compound; symmetry; system; functional; remark; result; measured
GeS (germanium monosulfide); Amm2; at the lattice parameters of SnS; rev-vdW-DF2; -; "onset of strong absorption (10 per μm) 1.415 eV; reflectance at 589 nm 39.79 %; refractive index at 589 nm 4.080; extinction coefficient at 589 nm 1.140; refractive index at 193 nm 1.064; extinction coefficient at 193 nm 1.954"; unstrained GeS (Pnma): refractive index 3.267 (at 589 nm)
C12H12Br4CuN2; P-1; at 2 GPa; r2SCAN+D3(BJ); -; volume 11.0 Å³/atom; C12H12Br4CuN2 (P-1) at ambient pressure: volume 12.62 Å³/atom (120 K, diffraction)
Ag2Y3La; P4/mmm; under uniaxial strain of +3.6% in the [110] direction, other dimensions fixed; DFT (r2SCAN); -; "density of states within about 0.2 eV of the Fermi level 1.077 states/eV per atom; energy relative to the unstrained cell 8.782 meV/atom; uniaxial stress, positive in tension 2.669 GPa"; -
In2Au2Pd3; C2/m; -; DFT (LDA); -; density of states within about 0.2 eV of the Fermi level 0.306 states/eV per atom; -
Co5Mo; Cmmm; -; PBEsol+DMFT; -; "largest lasting moment of a d shell in the paramagnet 0.544 μB; largest instantaneous moment of a d shell 1.778 μB; mass enhancement of the quasiparticles 1.807"; -
CdCuPdLa; R3m; -; vdW-DF3-opt2; doubtful: it includes the strain energy of another functional's geometry; formation energy -0.44 eV/atom; -
Al2CoIr2FeZr2; P-4m2; uniaxially strained by +0.5% along [001]; DFT (r2SCAN); -; net magnetic moment 0.12 μB/atom; -
Pt2CoFe9; C2/m; -; SevenNet-l3i5 (machine-learned potential); -; volume 12.7 Å³/atom; -
nitronium nitrate (dinitrogen pentoxide); -; -; PBEsol+D3(BJ); doubtful; hole mass (harmonic mean over directions) 3.412 m_e; -
Co6IrTa; P4/mmm; -; SOGGA; -; net magnetic moment 0.53 μB/atom; -
Ca5MgTe5S; Cm; +1.5% biaxial strain in the (100) plane; AM05; -; calculated smallest direct gap 1.964 eV; -
Cu2Fe; P2_1/m; -; MGGAC; not the ground state; "density of states within about 0.4 eV of the Fermi level 0.669 states/eV per atom; largest spin moment on one atom 2.969 μB"; -
ordered Zr0.2Ti0.8Te2; P-3m1; -; DFT (LDA); -; formation energy -0.77 eV/atom; -
Fe2Y4Cd3; P2/m; spin polarization neglected; hybrid DFT (HSE06); -; calculated band gap 0.00 eV; -
Pt5LiAg2; I4/mmm; -3% biaxial strain in the (001) plane; PET-MAD-S 1.6 (machine-learned potential); -; "energy relative to the unstrained cell 18.97 meV/atom; mean in-plane stress, positive in tension -7.260 GPa"; -
ZrLa2MgO6; R-3; under biaxial strain of +1.5% in the (0001) plane; DFT (r2SCAN); -; calculated band gap 4.58 eV; -
Zn6CuRuSr2; C2/m; +3% (001) biaxial strain, out-of-plane dimension fixed; BEEF-vdW; -; "density of states within about 0.2 eV of the Fermi level 0.429 states/eV per atom; energy relative to the unstrained cell 11.21 meV/atom; mean in-plane stress, positive in tension 2.570 GPa"; -
Zr2Ti3Si4; P21/c; -; PET-OMAD-S (machine-learned potential); -; lowest optical phonon at the zone centre (negative if imaginary) 146.3 cm⁻¹; -
kesterite ZnAg2SiS4; -; under biaxial strain of -4.5% in the (001) plane; DFT (PBEsol); doubtful; hole mass (harmonic mean over directions) 1.124 m_e; -
RuNaS2; P-3m1; -; hybrid DFT (HSE06); -; formation energy -0.70 eV/atom; -
Sr3Al3Si2NbO14; P321; -; DFT (r2SCAN); -; formation energy -3.33 eV/atom; -
Al5Ir2Co2Rh; P4/mmm; -; LAK; -; net magnetic moment 0.08 μB/atom; -
AlLaP2O6; R-3m; -; AM05; -; calculated smallest direct gap 2.736 eV; -
FeN (iron mononitride); I4/mmm; -; DFT (r2SCAN); -; bulk modulus 195 GPa; FeN (P63/mmc): bulk modulus 185 GPa (single crystal, single-crystal synchrotron XRD in a diamond anvil cell)